Computed values

compound	symmetry	system	method	volume [Å³ per atom]	measured
hexagonal lanthanum monoantimonide (LaSb)	P63/mmc	-	DFT (LDA)	34.2	LaSb (Fm-3m): volume 33.93 Å³/atom (diffraction)
orthorhombic ordered Sn0.5Ge0.5	Amm2	-0.5% uniaxial strain along [100]	DFT-PBEsol	22.5	-
HfZr2S5Te	P1	-	CHGNet 0.3.0+D3(BJ) (machine-learned potential)	23.5	-
BaZnSi	P63/mmc	-	DFT-r2SCAN	26.9	volume 26.90 Å³/atom (diffraction)
La3Al15Hf5O37	Cc	-	MACE-MPA-0 (machine-learned potential)	11.3	-
monoclinic Ag3AuIn5Sn3	Cm	-	DFT-PBEsol	23.9	-
tetragonal UAsTe	P4/nmm	-	optB86b-vdW	24.8	volume 25.36 Å³/atom (diffraction)
CoV	Pm-3m	-0.5% uniaxial strain along [110]	CHGNet 0.3.0 (machine-learned potential)	12.2	-